First-principles data

ordered YSc0.5In0.5N2 (Cm, no. 8), ε_biax = -1% in the (001) plane | DFT (PBEsol) | volume 13.0 Å³/atom
EuSrSeTe (R3m), -1.5% uniaxial strain along [0001] | DFT (PBE) | volume 32.8 Å³/atom
Ge3C (P-4m2, no. 115) | GFN1-xTB (tight binding) | volume 18.3 Å³/atom
NbPbBa2O6 (P4/mmm, no. 123) | MACE-MPA-0 (machine-learned potential) | volume 16.3 Å³/atom
Bi2Ag2Au (Cmce, no. 64) | DFT (PBEsol) | volume 22.5 Å³/atom
ordered NaTa0.5Nb0.5O3 (P4/mmm, no. 123) | PET-OMat-S (machine-learned potential) | volume 12.7 Å³/atom
TaNO (C2/m, no. 12), uniaxial strain ε = +1.5% along [010] | DFT (PBEsol) | volume 13.5 Å³/atom [experimental value: unstrained TaNO (C2/m): volume = 13.51 Å³/atom (diffraction)]
InAl5P6 (Pmm2) | DFT (r2SCAN) | volume 21.3 Å³/atom
ordered Sn0.5Ge2.5N4 (F-43m, no. 216) | PET-MAD-S 1.6 (machine-learned potential) | volume 10.4 Å³/atom
TaLaSr2As4 (C2/m, no. 12) | DFT (PBE) | volume 26.7 Å³/atom
silver metaphosphate (R3m, no. 160) | optB88-vdW | volume 13.3 Å³/atom [experimental value: AgPO3 (P21/c): volume = 13.11 Å³/atom (diffraction)]
ordered Hf0.25Ti0.75O2 (Cmmm, no. 65) | DFT (LDA) | volume 10.6 Å³/atom
ordered Cd0.5Zn0.5S0.75Se0.25 (P3m1, no. 156) | MACE-MPA-0 (machine-learned potential) | volume 24.0 Å³/atom
ordered ZrNiGe0.5Si0.5 (Pmn2_1, no. 31) | DFT (LDA) | volume 14.6 Å³/atom
In2NiAg (Pmm2, no. 25), P = 16 GPa | DFT (r2SCAN) | volume 16.1 Å³/atom
HfTiCrN3 (P3m1, no. 156), uniaxial strain ε = -1.2% along [0001] | DFT (PBEsol) | volume 9.6 Å³/atom